Relaxed structures from a DFT study of interstitial Mg in C (Fd-3m)

They can include metastable forms and reference structures, such as a clean host or a free molecule. Learned potentials proposed many of the starting structures, and made any amorphous part.

A periodic cell (C128Mg, charge -2), relaxed in r2SCAN with forces of up to 0.35 eV/Å left:
129
Lattice="7.1195 -7.1195 0 7.1195 0 7.1195 0 -7.1195 7.1195" pbc="T T T"
C 6.671 -5.772 1.319
C 4.901 -4.008 1.297
C 3.119 -2.209 1.314
C 1.331 -0.424 1.325
C 3.953 -4.955 2.14
C 7.554 -8.446 2.21
C 5.758 -6.702 2.172
C 2.219 -3.109 2.195
C 4.758 -5.97 2.948
C 6.667 -7.592 3.064
C 8.417 -5.766 3.117
C 3.088 -3.961 3.074
C 1.334 -2.213 3.095
C 4.871 -2.176 3.073
C 3.106 -0.427 3.096
Mg 5.193 -4.344 3.628
C 3.967 -6.718 3.948
C 3.891 -2.982 3.885
C 7.566 -10.231 3.983
C 5.762 -8.479 3.973
C 9.329 -8.434 3.995
C 7.529 -6.735 3.971
C 2.239 -4.878 3.983
C 6.468 -6.176 4.748
C 3.112 -2.207 4.846
C 6.669 -9.352 4.866
C 4.82 -7.645 4.874
C 8.441 -7.567 4.856
C 3.147 -5.774 4.864
C 10.216 -5.764 4.87
C 1.347 -3.999 4.871
C 8.501 -3.896 4.884
C 6.679 -2.19 4.888
C 4.888 -0.428 4.872
C 6.428 -4.925 5.104
C 5.278 -4.239 5.423
C 9.302 -6.645 5.739
C 7.57 -12.005 5.76
C 5.78 -10.235 5.76
C 9.366 -10.232 5.751
C 3.968 -8.485 5.758
C 7.559 -8.462 5.755
C 11.114 -8.439 5.756
C 5.687 -6.832 5.753
C 2.238 -6.654 5.759
C 4.064 -4.933 5.842
C 7.604 -4.612 5.832
C 5.844 -3.028 5.922
C 6.678 -11.121 6.646
C 8.462 -9.347 6.636
C 6.646 -7.594 6.646
C 10.214 -7.545 6.632
C 12.007 -5.775 6.645
C 8.4 -5.722 6.609
C 3.147 -4.008 6.647
C 10.231 -3.986 6.65
C 4.885 -9.35 6.651
C 3.116 -7.558 6.659
C 4.893 -5.861 6.711
C 1.347 -5.771 6.651
C 4.896 -2.182 6.678
C 8.474 -2.177 6.676
C 6.676 -0.421 6.657
C 6.77 -3.843 6.822
C 7.565 -13.771 7.547
C 5.785 -12.011 7.537
C 9.365 -11.999 7.53
C 4.004 -10.231 7.547
C 7.573 -10.228 7.527
C 11.13 -10.221 7.544
C 5.782 -8.455 7.536
C 9.335 -8.443 7.527
C 12.896 -8.432 7.545
C 11.104 -6.67 7.519
C 7.53 -6.647 7.507
C 9.312 -4.875 7.518
C 2.23 -8.422 7.552
C 4.004 -6.692 7.574
C 5.819 -4.884 7.591
C 7.613 -3.03 7.641
C 8.481 -11.125 8.405
C 6.676 -9.316 8.4
C 10.233 -9.337 8.424
C 4.895 -7.56 8.436
C 12.016 -7.572 8.403
C 8.438 -7.54 8.405
C 3.112 -5.779 8.443
C 10.188 -5.772 8.382
C 4.9 -4 8.443
C 6.68 -5.774 8.451
C 8.465 -3.975 8.45
C 6.685 -2.186 8.464
C 9.327 -13.769 9.342
C 7.582 -11.978 9.311
C 11.117 -12.003 9.329
C 5.839 -10.182 9.282
C 9.344 -10.217 9.313
C 12.903 -10.225 9.328
C 11.114 -8.453 9.311
C 4.011 -8.423 9.309
C 7.562 -8.426 9.304
C 5.782 -6.666 9.329
C 9.323 -6.665 9.301
C 7.572 -4.882 9.332
C 6.852 -10.98 10.099
C 10.222 -11.115 10.213
C 12.004 -9.352 10.205
C 8.472 -9.293 10.208
C 10.2 -7.577 10.207
C 6.674 -7.55 10.213
C 4.889 -5.774 10.216
C 8.461 -5.771 10.213
C 6.676 -3.997 10.216
C 11.111 -13.776 11.105
C 9.32 -11.986 11.119
C 12.9 -12.006 11.103
C 7.605 -10.161 11.073
C 11.111 -10.23 11.1
C 5.776 -8.437 11.106
C 9.338 -8.436 11.089
C 7.566 -6.659 11.102
C 12.007 -11.118 11.99
C 10.225 -9.334 11.995
C 8.463 -7.542 11.992
C 6.676 -5.773 11.992
C 12.899 -13.779 12.88
C 11.113 -12.003 12.88
C 9.367 -10.183 12.884
C 7.572 -8.42 12.887

A periodic cell (C128Mg, charge -3, net moment 1 μB), relaxed in r2SCAN with forces of up to 0.34 eV/Å left:
129
Lattice="7.1195 -7.1195 0 7.1195 0 7.1195 0 -7.1195 7.1195" pbc="T T T"
C 6.669 -5.771 1.316
C 4.902 -4.007 1.294
C 3.119 -2.209 1.312
C 1.33 -0.425 1.324
C 3.951 -4.95 2.138
C 7.551 -8.446 2.209
C 5.753 -6.697 2.17
C 2.218 -3.11 2.195
C 4.741 -5.965 2.93
C 6.666 -7.59 3.065
C 8.413 -5.767 3.116
C 3.09 -3.962 3.069
C 1.334 -2.213 3.094
C 4.868 -2.183 3.072
C 3.105 -0.428 3.095
Mg 5.226 -4.37 3.655
C 3.969 -6.71 3.947
C 3.888 -2.985 3.87
C 7.567 -10.229 3.985
C 5.764 -8.476 3.973
C 9.328 -8.436 3.996
C 7.518 -6.732 3.965
C 2.24 -4.879 3.979
C 6.449 -6.166 4.717
C 3.117 -2.215 4.841
C 6.67 -9.351 4.866
C 4.831 -7.636 4.875
C 8.44 -7.563 4.853
C 3.146 -5.768 4.861
C 10.213 -5.765 4.869
C 1.349 -3.998 4.87
C 8.495 -3.907 4.893
C 6.678 -2.197 4.887
C 4.887 -0.432 4.872
C 6.449 -4.914 5.123
C 5.271 -4.228 5.436
C 9.299 -6.644 5.743
C 7.571 -12.004 5.757
C 5.78 -10.233 5.759
C 9.369 -10.235 5.752
C 3.972 -8.482 5.755
C 7.561 -8.46 5.755
C 11.114 -8.443 5.756
C 5.707 -6.824 5.753
C 2.24 -6.652 5.756
C 4.072 -4.927 5.855
C 7.605 -4.618 5.863
C 5.838 -3.028 5.923
C 6.679 -11.12 6.643
C 8.464 -9.348 6.635
C 10.212 -7.545 6.63
C 1.348 -5.771 6.65
C 12.006 -5.775 6.643
C 8.408 -5.726 6.624
C 10.229 -3.986 6.649
C 4.886 -9.348 6.65
C 3.117 -7.557 6.656
C 6.652 -7.591 6.651
C 4.895 -5.857 6.71
C 3.149 -4.012 6.651
C 4.895 -2.181 6.681
C 8.473 -2.178 6.676
C 6.676 -0.423 6.656
C 6.773 -3.84 6.827
C 7.564 -13.771 7.546
C 5.785 -12.01 7.534
C 9.364 -12 7.529
C 4.003 -10.231 7.543
C 7.574 -10.226 7.525
C 11.13 -10.222 7.546
C 5.785 -8.452 7.534
C 2.23 -8.421 7.549
C 9.335 -8.443 7.528
C 12.895 -8.432 7.547
C 11.104 -6.669 7.518
C 7.533 -6.649 7.511
C 9.313 -4.878 7.521
C 4.007 -6.692 7.571
C 5.817 -4.884 7.592
C 7.612 -3.028 7.643
C 8.482 -11.127 8.404
C 6.673 -9.313 8.397
C 10.233 -9.338 8.427
C 4.894 -7.56 8.435
C 12.016 -7.57 8.403
C 8.437 -7.542 8.407
C 3.112 -5.781 8.442
C 10.188 -5.769 8.383
C 4.9 -4.001 8.445
C 6.68 -5.772 8.453
C 8.463 -3.973 8.45
C 6.685 -2.185 8.466
C 9.325 -13.768 9.343
C 7.577 -11.976 9.307
C 11.115 -12.003 9.33
C 5.844 -10.185 9.274
C 9.343 -10.219 9.315
C 12.904 -10.225 9.329
C 11.113 -8.452 9.313
C 4.013 -8.425 9.309
C 7.561 -8.428 9.307
C 5.781 -6.666 9.329
C 9.322 -6.666 9.302
C 7.572 -4.88 9.333
C 6.852 -10.97 10.071
C 10.22 -11.117 10.215
C 12.004 -9.35 10.207
C 8.468 -9.299 10.211
C 6.672 -7.552 10.214
C 10.202 -7.574 10.21
C 4.888 -5.775 10.217
C 8.459 -5.77 10.213
C 6.677 -3.998 10.217
C 11.109 -13.778 11.106
C 9.316 -11.991 11.119
C 12.901 -12.006 11.103
C 7.596 -10.173 11.074
C 11.11 -10.229 11.101
C 5.773 -8.442 11.106
C 9.337 -8.437 11.088
C 7.566 -6.661 11.101
C 12.006 -11.118 11.99
C 10.225 -9.332 11.995
C 8.463 -7.544 11.993
C 6.676 -5.774 11.991
C 12.899 -13.781 12.88
C 11.111 -12.003 12.879
C 9.366 -10.184 12.883
C 7.57 -8.423 12.885

A periodic cell (C128Mg, charge -1, net moment 1 μB), relaxed in r2SCAN with forces of up to 0.58 eV/Å left:
129
Lattice="7.1195 -7.1195 0 7.1195 0 7.1195 0 -7.1195 7.1195" pbc="T T T"
C 6.671 -5.774 1.319
C 4.904 -4.008 1.297
C 3.12 -2.21 1.316
C 1.333 -0.425 1.324
C 3.955 -4.952 2.145
C 7.558 -8.451 2.207
C 5.76 -6.714 2.169
C 2.224 -3.108 2.2
C 4.782 -5.988 2.976
C 6.663 -7.604 3.056
C 8.42 -5.762 3.11
C 3.093 -3.973 3.08
C 1.335 -2.216 3.095
C 4.883 -2.174 3.077
C 3.107 -0.425 3.096
Mg 5.193 -4.336 3.581
C 3.908 -2.986 3.907
C 7.567 -10.233 3.984
C 5.762 -8.486 3.973
C 9.326 -8.43 3.99
C 3.966 -6.731 3.954
C 7.521 -6.73 3.952
C 2.239 -4.883 3.986
C 6.432 -6.159 4.712
C 6.669 -9.354 4.867
C 4.822 -7.651 4.874
C 8.432 -7.562 4.858
C 3.147 -5.779 4.865
C 10.216 -5.764 4.87
C 1.347 -4 4.872
C 8.499 -3.9 4.883
C 3.108 -2.199 4.856
C 6.681 -2.188 4.89
C 4.889 -0.424 4.875
C 6.404 -4.889 5.067
C 5.253 -4.216 5.404
C 9.302 -6.644 5.74
C 7.571 -12.006 5.761
C 5.78 -10.237 5.761
C 9.363 -10.232 5.751
C 3.972 -8.487 5.764
C 7.558 -8.463 5.755
C 11.114 -8.434 5.758
C 5.69 -6.824 5.76
C 2.238 -6.657 5.762
C 4.052 -4.934 5.839
C 7.59 -4.62 5.824
C 5.84 -3.019 5.925
C 6.679 -11.121 6.647
C 8.462 -9.345 6.638
C 6.652 -7.591 6.645
C 10.212 -7.544 6.635
C 12.007 -5.775 6.646
C 8.396 -5.727 6.609
C 3.143 -4.005 6.649
C 4.888 -9.351 6.654
C 3.117 -7.56 6.661
C 4.892 -5.854 6.708
C 1.348 -5.772 6.652
C 10.231 -3.987 6.651
C 4.893 -2.177 6.682
C 8.473 -2.18 6.676
C 6.677 -0.421 6.658
C 6.762 -3.849 6.818
C 7.565 -13.772 7.548
C 5.787 -12.012 7.537
C 9.364 -11.999 7.531
C 4.004 -10.232 7.549
C 7.574 -10.227 7.526
C 11.128 -10.22 7.546
C 5.782 -8.451 7.536
C 9.335 -8.442 7.528
C 12.896 -8.431 7.548
C 11.106 -6.67 7.521
C 7.532 -6.648 7.512
C 9.311 -4.875 7.518
C 2.23 -8.425 7.553
C 4.003 -6.69 7.574
C 5.815 -4.883 7.589
C 7.611 -3.035 7.637
C 8.482 -11.122 8.404
C 6.682 -9.312 8.399
C 10.232 -9.338 8.425
C 4.895 -7.559 8.438
C 12.014 -7.575 8.403
C 8.44 -7.541 8.407
C 3.112 -5.777 8.442
C 6.679 -5.774 8.45
C 10.191 -5.779 8.386
C 4.898 -3.998 8.443
C 8.466 -3.977 8.453
C 6.683 -2.19 8.462
C 9.329 -13.77 9.34
C 7.586 -11.978 9.305
C 11.117 -12.003 9.329
C 5.843 -10.176 9.28
C 9.345 -10.216 9.314
C 12.903 -10.227 9.329
C 11.112 -8.456 9.311
C 4.009 -8.424 9.312
C 7.564 -8.424 9.307
C 5.782 -6.665 9.331
C 9.325 -6.668 9.305
C 7.572 -4.883 9.334
C 6.863 -10.98 10.102
C 10.223 -11.114 10.212
C 12.002 -9.354 10.205
C 8.474 -9.292 10.208
C 10.2 -7.582 10.207
C 6.676 -7.547 10.215
C 4.89 -5.773 10.217
C 8.461 -5.773 10.214
C 6.677 -3.998 10.217
C 11.112 -13.775 11.105
C 9.323 -11.987 11.117
C 12.901 -12.006 11.104
C 7.612 -10.158 11.075
C 11.112 -10.232 11.102
C 5.779 -8.433 11.11
C 9.339 -8.438 11.091
C 7.568 -6.66 11.104
C 12.008 -11.12 11.991
C 10.227 -9.334 11.995
C 8.465 -7.544 11.993
C 6.677 -5.773 11.993
C 12.901 -13.778 12.882
C 11.113 -12.003 12.881
C 9.367 -10.185 12.886
C 7.573 -8.42 12.89

A periodic cell (C128Mg, charge -2), relaxed in r2SCAN with forces of up to 0.24 eV/Å left:
129
Lattice="7.1195 -7.1195 0 7.1195 0 7.1195 0 -7.1195 7.1195" pbc="T T T"
C 6.671 -5.78 1.332
C 4.891 -4.007 1.335
C 3.119 -2.249 1.311
C 1.324 -0.439 1.321
C 7.566 -8.447 2.217
C 5.785 -6.674 2.225
C 4 -4.898 2.231
C 2.224 -3.114 2.223
C 6.683 -7.555 3.115
C 4.897 -5.786 3.117
C 8.468 -5.794 3.137
C 3.118 -4.006 3.116
C 6.681 -4.012 3.119
C 4.899 -2.251 3.096
C 1.361 -2.204 3.116
C 3.078 -0.538 3.051
C 7.623 -10.183 3.984
C 9.34 -8.46 3.995
C 5.802 -8.438 4.006
C 4.009 -6.677 4.008
C 7.571 -6.676 4.013
C 2.231 -4.891 4.006
C 5.787 -4.9 4.009
C 4.008 -3.122 4
C 4.892 -0.506 4.816
C 6.728 -9.294 4.912
C 4.904 -7.564 4.895
C 8.459 -7.57 4.905
C 3.119 -5.785 4.894
C 6.676 -5.786 4.902
C 1.363 -3.988 4.896
C 4.897 -4.008 4.895
C 8.433 -3.99 4.906
C 3.118 -2.226 4.889
C 6.681 -2.235 4.885
C 9.988 -5.683 5.159
C 7.6 -12.001 5.806
C 5.84 -10.158 5.811
C 9.36 -10.232 5.788
C 4.014 -8.46 5.785
C 11.118 -8.455 5.768
C 7.589 -8.435 5.786
C 2.226 -6.674 5.783
C 5.788 -6.678 5.788
C 9.271 -6.703 5.838
C 4.009 -4.899 5.787
C 7.548 -4.897 5.802
C 5.783 -3.116 5.784
C 10.828 -4.977 6.057
C 6.687 -11.11 6.687
C 4.909 -9.346 6.679
C 8.467 -9.346 6.683
C 3.117 -7.571 6.664
C 6.682 -7.57 6.679
C 10.223 -7.578 6.683
C 1.347 -5.777 6.679
C 4.898 -5.793 6.674
C 8.407 -5.805 6.725
C 11.94 -5.78 6.731
C 3.123 -4.009 6.679
C 6.666 -4.006 6.681
C 4.891 -2.223 6.669
C 8.442 -2.211 6.668
C 6.657 -0.425 6.654
C 10.172 -3.967 6.764
C 5.786 -8.481 7.544
C 4.006 -6.693 7.548
C 7.555 -13.786 7.553
C 5.768 -12.007 7.564
C 9.345 -12.026 7.564
C 3.995 -10.23 7.569
C 7.581 -10.243 7.581
C 11.134 -10.246 7.574
C 2.219 -8.456 7.555
C 9.353 -8.471 7.58
C 12.896 -8.444 7.553
C 7.545 -6.677 7.588
C 11.112 -6.697 7.597
C 5.785 -4.904 7.571
C 9.293 -4.876 7.622
C 7.556 -3.109 7.565
C 4.915 -7.617 8.403
C 3.1 -5.797 8.432
C 6.67 -2.212 8.44
C 8.473 -11.136 8.471
C 6.686 -9.356 8.457
C 10.248 -9.361 8.471
C 8.459 -7.574 8.465
C 12.008 -7.57 8.462
C 6.68 -5.797 8.456
C 10.219 -5.787 8.478
C 4.904 -4.027 8.467
C 8.434 -4.005 8.478
C 9.332 -13.812 9.336
C 11.126 -12.087 9.321
C 5.788 -10.251 9.341
C 12.921 -10.226 9.332
C 3.987 -8.513 9.291
C 11.135 -8.454 9.346
C 5.811 -6.73 9.267
C 7.568 -4.887 9.34
C 7.574 -12.024 9.355
C 9.376 -10.265 9.375
C 7.581 -8.471 9.352
C 9.342 -6.678 9.358
C 4.798 -6.051 9.983
C 8.472 -9.363 10.245
C 12.027 -9.323 10.218
C 6.689 -7.574 10.22
C 10.24 -7.57 10.241
C 8.455 -5.78 10.235
C 6.766 -3.942 10.195
C 10.282 -11.17 10.279
C 4.084 -6.953 10.83
C 7.563 -10.236 11.136
C 11.194 -10.212 11.127
C 5.807 -8.488 11.11
C 9.356 -8.465 11.132
C 7.564 -6.659 11.117
C 9.319 -12.014 11.195
C 13.18 -11.715 11.211
Mg 11.736 -12.625 11.728
C 12.282 -10.875 11.917
C 10.258 -9.356 12.024
C 8.455 -7.56 12.008
C 6.736 -5.709 12.013
C 12.89 -13.78 12.887
C 9.333 -10.222 12.922
C 7.553 -8.445 12.894

A periodic cell (C128Mg, charge -1, net moment 1 μB), relaxed in r2SCAN with forces of up to 0.27 eV/Å left:
129
Lattice="7.1195 -7.1195 0 7.1195 0 7.1195 0 -7.1195 7.1195" pbc="T T T"
C 6.676 -5.781 1.337
C 4.892 -4.005 1.338
C 3.116 -2.247 1.315
C 1.322 -0.441 1.322
C 7.563 -8.448 2.219
C 5.785 -6.672 2.228
C 4.002 -4.897 2.232
C 2.223 -3.114 2.225
C 3.063 -0.539 3.045
C 6.683 -7.555 3.115
C 4.897 -5.785 3.119
C 8.465 -5.792 3.132
C 3.117 -4.005 3.116
C 6.682 -4.011 3.119
C 4.899 -2.253 3.094
C 1.354 -2.206 3.117
C 7.617 -10.185 3.99
C 9.336 -8.46 3.995
C 5.799 -8.438 4.006
C 4.008 -6.676 4.008
C 7.57 -6.673 4.013
C 2.232 -4.89 4.008
C 5.787 -4.898 4.008
C 4.007 -3.122 4.001
C 4.9 -0.53 4.819
C 6.718 -9.3 4.905
C 4.902 -7.562 4.896
C 8.46 -7.561 4.903
C 3.12 -5.785 4.896
C 6.675 -5.785 4.901
C 1.36 -3.988 4.897
C 4.897 -4.009 4.895
C 8.433 -3.986 4.902
C 3.115 -2.227 4.888
C 6.684 -2.237 4.886
C 10.018 -5.678 5.114
C 7.602 -12.001 5.81
C 5.827 -10.162 5.814
C 9.358 -10.231 5.787
C 4.011 -8.456 5.785
C 11.118 -8.459 5.767
C 7.585 -8.436 5.787
C 2.226 -6.674 5.783
C 5.788 -6.676 5.788
C 9.284 -6.682 5.835
C 4.008 -4.897 5.787
C 7.551 -4.894 5.799
C 5.784 -3.117 5.784
C 10.888 -4.915 6.019
C 6.688 -11.111 6.687
C 4.906 -9.338 6.682
C 8.467 -9.344 6.682
C 3.116 -7.57 6.665
C 6.682 -7.566 6.679
C 10.227 -7.569 6.678
C 1.347 -5.778 6.68
C 4.897 -5.791 6.673
C 8.413 -5.798 6.72
C 11.961 -5.778 6.741
C 3.121 -4.008 6.679
C 6.667 -4.006 6.68
C 4.893 -2.226 6.671
C 8.444 -2.212 6.671
C 6.666 -0.438 6.665
C 10.178 -3.959 6.763
C 5.787 -8.475 7.546
C 4.004 -6.692 7.547
C 7.558 -13.788 7.557
C 5.777 -12.006 7.573
C 9.343 -12.025 7.562
C 3.995 -10.226 7.576
C 7.578 -10.238 7.579
C 11.131 -10.245 7.573
C 2.218 -8.455 7.557
C 9.353 -8.465 7.576
C 12.897 -8.45 7.559
C 7.55 -6.673 7.585
C 11.111 -6.693 7.597
C 5.785 -4.904 7.569
C 9.299 -4.882 7.616
C 7.556 -3.109 7.566
C 4.913 -7.613 8.405
C 3.096 -5.796 8.429
C 6.669 -2.216 8.446
C 8.471 -11.133 8.467
C 6.684 -9.353 8.456
C 10.246 -9.357 8.467
C 8.46 -7.571 8.463
C 12.012 -7.568 8.464
C 6.681 -5.794 8.455
C 10.221 -5.785 8.476
C 4.902 -4.028 8.465
C 8.437 -4.003 8.476
C 9.327 -13.81 9.332
C 11.115 -12.08 9.315
C 5.79 -10.25 9.341
C 12.915 -10.228 9.337
C 3.987 -8.513 9.29
C 11.132 -8.454 9.347
C 5.816 -6.726 9.272
C 7.566 -4.886 9.346
C 7.574 -12.02 9.354
C 9.37 -10.258 9.367
C 7.58 -8.468 9.35
C 9.342 -6.677 9.357
C 4.784 -6.05 9.977
C 8.47 -9.358 10.243
C 12.028 -9.324 10.222
C 6.689 -7.573 10.222
C 10.239 -7.567 10.239
C 8.458 -5.778 10.236
C 6.753 -3.939 10.209
C 10.273 -11.163 10.27
C 4.083 -6.964 10.807
C 7.563 -10.235 11.133
C 11.171 -10.21 11.124
C 5.81 -8.497 11.107
C 9.352 -8.46 11.131
C 7.57 -6.661 11.117
C 9.321 -12.007 11.182
C 13.153 -11.747 11.206
Mg 11.797 -12.726 11.77
C 12.211 -10.908 11.957
C 10.249 -9.349 12.022
C 8.455 -7.56 12.01
C 6.747 -5.715 12.019
C 12.911 -13.801 12.909
C 9.33 -10.219 12.919
C 7.557 -8.449 12.897
